Simulation summary

When a (110)-oriented surface of HgSnBi2 intermetallic (space group Fm-3m) (10.8 Å thick layer) is calculated with r2SCAN+SOC, the workfunction is 4.12 eV.
We ran DFT-r2SCAN on a cobalt-for-germanium substitution (Co_Ge) in chalcopyrite As2GeMg (1-in-10 replacement) and found that its calculated energy gap between occupied and unoccupied states is 0.000 eV.
When Ag2NiGaF8 (silver nickel gallium fluoride) (space group Cmmm) is calculated with DFT-PBEsol, the density of states within about 0.4 eV of the Fermi energy is 0.497 states/eV per atom, the spin polarisation of the electronic states near the Fermi level is 0.70 %, the VRH shear modulus G is 12.84 GPa, the polycrystalline Young's modulus (Hill) is 36.32 GPa, the largest atomic spin magnetic moment is 1.103 Bohr magnetons and the Poisson's ratio (Hill) is 0.414.
In experiments on Al6Ca4O13 (I-43m), a = 8.86 Å (diffraction). When sodalite-type Al6Ca4O13 is calculated with DFT-HSE06, the unit-cell parameter a is 8.798 Å.
We ran DFT-PBEsol on SnPb2TeO4Br2 (space group Amm2) and found that its bulk modulus is 50 GPa.
When a GaGeSb(10-11) slab (space group R-3m) (14.5 Å thick layer) is calculated with HSE12 (remark: doubtful: it includes the strain energy of another functional's geometry), the surface formation energy is 0.72 J/m^2.
When a (100)-oriented surface of Zr2Ni2Au intermetallic (space group P4/mbm) (10.4 Å thick layer) is calculated with PET-OMat-S (machine-learned potential), the surface formation energy is 1.76 J/m^2.
When the (010) surface of CdZn2Te3 (space group Imm2) (6.6 Å film) is calculated with DFT-r2SCAN, the EA is 3.66 eV.
We ran DFT-HSE06 on a (11-20)-oriented surface of Zr3VIn2C2 (zirconium vanadium indium carbide) (space group P3m1) (6.5 Å thick layer) (remark: doubtful: it includes the strain energy of another functional's geometry) and found that its surface formation energy is 1.98 J/m^2.
When a (100)-oriented surface of Ta8Ag intermetallic (space group I4/mmm) (9.6 Å thick layer) is calculated with r2SCAN+SOC, the density of states within about 0.2 eV of the Fermi energy is 1.011 states/eV per atom.
When a neutral vacant strontium site (Va_Sr) (site 1 of 2) in Sr3HfNb2O9 (strontium hafnium niobium oxide) (space group P4/mmm) (supercell size: 30 atoms) is calculated with r2SCAN+rVV10, the density of states within about 0.4 eV of the Fermi energy is 0.179 states/eV per atom.
We ran HISS on a sheet of PtSSe (space group Cm) (2 monolayers) and found that its calculated VBM–CBM gap is 1.59 eV.